Calculated properties

ordered W0.5Mo0.5O3, ultrathin sheet, +0.8% biaxial strain in its plane; HSE06; mean nearest-neighbor separation 1.763 Å; thickness excluding van der Waals radii 6.248 Å; minimum first-shell distance around W 1.681 Å; largest W–ligand distance in the first coordination shell 2.075 Å
BaCa2S8Sr [P422, tetragonal]; r2SCAN; V/N 23.4 Å³ per atom
In2Ni3Te2 [C2/m, monoclinic], +1% biaxial strain in the (100) plane; PET-OMAD-S (machine-learned potential); V/N 19.1 Å³ per atom
S5Se3Sn2Ti2 [P3m1, trigonal], at 2 GPa; r2SCAN+D3(BJ); V/N 21.1 Å³ per atom
2H-NbS2; r2SCAN+D3(BJ); mass density 4.436 g/cm^3; mean nearest-neighbor separation 2.472 Å; a-axis length 3.334 Å; unit-cell parameter c 12.21 Å; min. NN distance for Nb 2.472 Å [measured: density 4.41 g/cm³ (hexagonal), a = 3.31, c = 11.89 Å (hexagonal, two-layer)]
ordered Zr0.75Ti0.25As [P3m1, trigonal]; r2SCAN; DOS within ~0.2 eV of EF 0.359 states/eV per atom
W [Pm-3n, cubic]; vdW-DF2; V/N 17.3 Å³ per atom [measured: volume 16.42 Å³/atom (diffraction)]
O3Sb2 [P6_3mc, hexagonal], at 4 GPa; PBEsol; average electron effective mass 0.36 mₑ